First-principles data

1. rhombohedral Hg5SSe2Te2 (R3m): Stillinger-Weber (force field) V/N 29.6 Å^3/atom
2. cubic Cu5NiAl2 (Pn-3m): EAM (force field) V/N 13.1 Å^3/atom
3. rock-salt HfC (Fm-3m): GGA-PBE V/N 12.6 Å^3/atom
4. rhombohedral Ga7As4Sb3 (R3): r2SCAN+SOC V/N 25.2 Å^3/atom
5. tetragonal IrPtAl2 (P4/mmm): PET-OMAD-S (machine-learned potential) V/N 13.9 Å^3/atom
6. 1T-TiSe2: PBE+D3(BJ) V/N 20.5 Å^3/atom [experimental value: volume 21.60 Å³/atom (diffraction)]
7. rhombohedral TaVC2 (R-3m): r²SCAN V/N 10.1 Å^3/atom
8. wurtzite CuCl: GGA-PBEsol V/N 18.7 Å^3/atom [experimental value: volume 21.25 Å³/atom (diffraction)]
9. In4AlGaP2As4 (P1): GGA-PBEsol V/N 25.3 Å^3/atom
10. rhombohedral YAlO3 (R32): LDA V/N 11.1 Å^3/atom [experimental value: YAlO3 (P63/mmc): volume 12.34 Å³/atom (diffraction)]
11. full-Heusler Co2MnGa: MACE-MPA-0 (machine-learned potential) V/N 11.8 Å^3/atom
12. monoclinic HfZrGe2O8 (Pm): MACE-MPA-0 (machine-learned potential) V/N 11.7 Å^3/atom
13. cubic Rb2PtI6: PET-MAD-S 1.6 (machine-learned potential) V/N 40.5 Å^3/atom [experimental value: volume 39.20 Å³/atom (diffraction)]
14. tetragonal TiMoN (I4_1md): GGA-PBEsol V/N 11.8 Å^3/atom
15. orthorhombic Fe2CoNiB2 (Fmm2): GGA-PBE V/N 8.9 Å^3/atom
16. triclinic ordered Mg0.25Zn0.75Cl2 (P1): GGA-PBEsol V/N 26.1 Å^3/atom
17. hexagonal NbSe2 (P6_3/mmc): PBE+D3(BJ) V/N 21.3 Å^3/atom [experimental value: volume 21.44 Å³/atom (diffraction)]
18. tetragonal Ba2SrCaZr4O12 (I4/mmm): SevenNet-0 (machine-learned potential) V/N 15.0 Å^3/atom
19. NbP (I41md): SevenNet-0 (machine-learned potential) V/N 16.2 Å^3/atom
20. In2ScGaZn2O8 (Pm): GGA-PBEsol V/N 12.1 Å^3/atom
21. Na2Te (I4/mmm): GGA-PBE V/N 32.9 Å^3/atom [experimental value: Na2Te (Fm-3m): volume 32.42 Å³/atom (diffraction)]
22. Sr2ZrHfO6 (I4/m): SevenNet-0 (machine-learned potential) V/N 14.2 Å^3/atom
23. monoclinic In4TeSe2S (Pm): r2SCAN+D4 V/N 30.8 Å^3/atom
24. anti-CdI2-type CTa2: PET-OMAD-S (machine-learned potential) V/N 13.6 Å^3/atom [experimental value: volume 13.77 Å³/atom (293 K, diffraction)]